Computed values

Calculations on TaN (P63/mmc) with WC yield a D(E) averaged from about 0.2 eV below to about 0.2 eV above E_F of 0.178 states/eV per atom. Calculations on Ga₂Al₂N₃P (R3m) (biaxial ε_∥ = +0.5%, (0001) plane) with DFT (LDA) yield a D(E) averaged from about 0.2 eV below to about 0.2 eV above E_F of 0.083 states/eV per atom. With DFT-HSE06, we obtain for Fe₂Ir₄Au₃ (C2/m) a D(E) averaged from about 0.2 eV below to about 0.2 eV above E_F of 0.492 states/eV per atom, a spin polarization near E_F of -32.02 % and a maximum site-projected spin moment of 3.583 μB. With DFT-r2SCAN, we obtain for Sr2OsZnO6 (C2/m) a D(E) averaged from about 0.2 eV below to about 0.2 eV above E_F of 0.399 states/eV per atom, a spin polarization near E_F of 100 % and a maximum site-projected spin moment of 1.416 μB. Calculations on Ti2STe3 (Pm) with optPBE-vdW yield a D(E) averaged from about 0.2 eV below to about 0.2 eV above E_F of 0.419 states/eV per atom. With TM, we obtain for Sc3Ru2Ga (P4/mmm) a D(E) averaged from about 0.2 eV below to about 0.2 eV above E_F of 0.502 states/eV per atom. Calculations on Ta₃Ag (Cmmm) (8 GPa) with HSE12s yield a D(E) averaged from about 0.2 eV below to about 0.2 eV above E_F of 0.646 states/eV per atom, a ⟨v_F⟩ of 4.683 10⁵ m/s, a G_VRH of 60.56 GPa, an E_Hill of 165.2 GPa, a Voigt-Reuss-Hill Poisson ratio ν_VRH of 0.364 and a polycrystalline longitudinal sound velocity of 4.245 km s⁻¹. With DFT (LDA), we obtain for Mo2Al3 (I4/mmm) (+2.4% biaxial strain in the (001) plane, other dimensions held) a D(E) averaged from about 0.2 eV below to about 0.2 eV above E_F of 0.532 states/eV per atom. With DFT-r2SCAN, we obtain for MnNi₂Co (I4/mmm) a D(E) averaged from about 0.2 eV below to about 0.2 eV above E_F of 0.797 states/eV per atom, a ⟨v_F⟩ of 3.142 10⁵ m/s, a spin polarization near E_F of -47.56 % and a maximum site-projected spin moment of 3.372 μB. Calculations on TiTaCo₄Ag₂ (P4̄m2) with TM yield a D(E) averaged from about 0.2 eV below to about 0.2 eV above E_F of 0.466 states/eV per atom, a spin polarization near E_F of -80.29 % and a maximum site-projected spin moment of 0.456 μB. Calculations on MnGa4 (Im-3m) (-1% biaxial strain in the (110) plane) with MVS (remark: not the ground state) yield a D(E) averaged from about 0.2 eV below to about 0.2 eV above E_F of 0.358 states/eV per atom, a spin polarization near E_F of 69.23 % and a maximum site-projected spin moment of 1.065 μB. Experiment gives unstrained MnGa4 (cubic PtHg4 type, Im-3m) an ordered moment of 0.8 μB (for Mn, 1.5 K, neutron powder diffraction). With TM, we obtain for VPSe (Immm) (biaxial ε_∥ = +2.25%, (001) plane) a D(E) averaged from about 0.2 eV below to about 0.2 eV above E_F of 0.519 states/eV per atom, a spin polarization near E_F of 49.13 % and a maximum site-projected spin moment of 0.785 μB. Calculations on FeCo4Ga3 (R-3m) (-2% biaxial strain in the (0001) plane) with DFT-r2SCAN yield a D(E) averaged from about 0.2 eV below to about 0.2 eV above E_F of 0.429 states/eV per atom, a spin polarization near E_F of 17.57 % and a maximum site-projected spin moment of 2.909 μB. With DFT-HSE06, we obtain for fcc titanium a D(E) averaged from about 0.2 eV below to about 0.2 eV above E_F of 1.052 states/eV per atom, a ⟨v_F⟩ of 4.345 10⁵ m/s, a G_VRH of 57.19 GPa, an E_Hill of 147.9 GPa, a Voigt-Reuss-Hill Poisson ratio ν_VRH of 0.293 and a polycrystalline longitudinal sound velocity of 6.526 km s⁻¹. As measured, Ti (P63/mmc) has a Young's modulus of 106 GPa (99.8-99.9% pure), a Poisson's ratio of 0.32 (polycrystal, 295 K) and a longitudinal speed of sound of 6100 m/s (298 K). As measured, Ti (α, P63/mmc) has a shear modulus of 45.6 GPa. Calculations on Cu₂MoCl₆ (R3̄) (biaxial ε_∥ = -0.75%, (0001) plane) with rev-vdW-DF2 yield a D(E) averaged from about 0.2 eV below to about 0.2 eV above E_F of 0.478 states/eV per atom, a spin polarization near E_F of 99.99 %, a maximum site-projected spin moment of 1.746 μB, a total energy per atom referenced to zero strain of 0.749 meV/atom and a mean in-plane stress (negative in compression) of -0.539 GPa. Calculations on TiCuB (P-3m1) with LAK yield a D(E) averaged from about 0.2 eV below to about 0.2 eV above E_F of 0.430 states/eV per atom. With DFT (LDA), we obtain for HfVSi (P4/nmm) a D(E) averaged from about 0.2 eV below to about 0.2 eV above E_F of 0.457 states/eV per atom. Calculations on LaCo₂GeSb (P4/nmm) with DFT-PBEsol yield a D(E) averaged from about 0.2 eV below to about 0.2 eV above E_F of 0.829 states/eV per atom, a spin polarization near E_F of 8.36 % and a maximum site-projected spin moment of 0.606 μB. With DFT-PBEsol, we obtain for ordered LuSe₀.₈S₀.₂ (I4/mmm) a D(E) averaged from about 0.2 eV below to about 0.2 eV above E_F of 0.404 states/eV per atom. With rev-vdW-DF2, we obtain for HfTaSe₄ (P3̄m1) (biaxial ε_∥ = +0.5%, (0001) plane) a D(E) averaged from about 0.2 eV below to about 0.2 eV above E_F of 0.421 states/eV per atom, a total energy per atom referenced to zero strain of 0.441 meV/atom and a mean in-plane stress (negative in compression) of 0.705 GPa. Calculations on Mg₂Ni₂Si₃ (C2/m) (8 GPa) with GAM yield a D(E) averaged from about 0.2 eV below to about 0.2 eV above E_F of 0.269 states/eV per atom. Calculations on ZrHg₂Sb (I4̄m2) (biaxial ε_∥ = -0.8%, (001) plane) with WC+SOC yield a D(E) averaged from about 0.2 eV below to about 0.2 eV above E_F of 0.525 states/eV per atom and a ⟨v_F⟩ of 4.250 10⁵ m/s. Calculations on post-perovskite ferric oxide (biaxial ε_∥ = -2.4%, (001) plane) with DFT-PBEsol yield a D(E) averaged from about 0.2 eV below to about 0.2 eV above E_F of 0.765 states/eV per atom, a spin polarization near E_F of -83.00 % and a maximum site-projected spin moment of 3.685 μB. In the lab, unstrained Fe2O3 (R-3c) shows an ordered moment of 4.22 μB (for Fe). Calculations on Ca₅Tl₄Sn (P4/mmm) with DFT-PBEsol yield a D(E) averaged from about 0.2 eV below to about 0.2 eV above E_F of 0.511 states/eV per atom.